- Zr2TiBi (Cmcm): DFT-PBEsol density of states N(E) averaged over approximately EF ± 0.2 eV 1.116 states/eV per atom
- tetragonal BaTiO3 (P4mm): r2SCAN+D3(BJ)-ATM total energy with respect to the Amm2 structure 1.26 meV atom⁻¹
- cubic LaFeO3: revTPSS density of states N(E) averaged over approximately EF ± 0.2 eV 0.493 states/eV per atom, DOS spin polarization near EF -60.86 %, largest single-site spin moment (m_max) 2.551 μ_B; vs experiment: LaFeO3 (orthorhombic perovskite, Pnma): ordered moment 4.6 μB (for Fe)
- ordered Mg0.5Cd0.5Se (I-42d): PET-MAD-S 1.6 (machine-learned potential) VRH shear modulus G 16.89 GPa, modulus of elasticity (Hill average) 45.32 GPa, C11 60.55 GPa, C12 41.28 GPa, C13 41.22 GPa, C33 61.22 GPa
- Sc4Sb2PSe (P4/mmm): DFT-PBEsol V/N 22 Å³ per atom
- TaSiC2 (P3m1), biaxially strained by -0.8% in the (0001) plane: DFT-PBEsol V/N 12 Å³ per atom
- Mn4Ga2GeC (P-3m1): DFT-PBEsol net spin moment 1.1 μB per atom
- Nb3S5Se (P3m1), with the lattice vectors of Re3S5Se: rev-vdW-DF2 (remark: doubtful: it relaxed to a cell whose proportions differ from the given one's by over 8%) density of states N(E) averaged over approximately EF ± 0.2 eV 0.894 states/eV per atom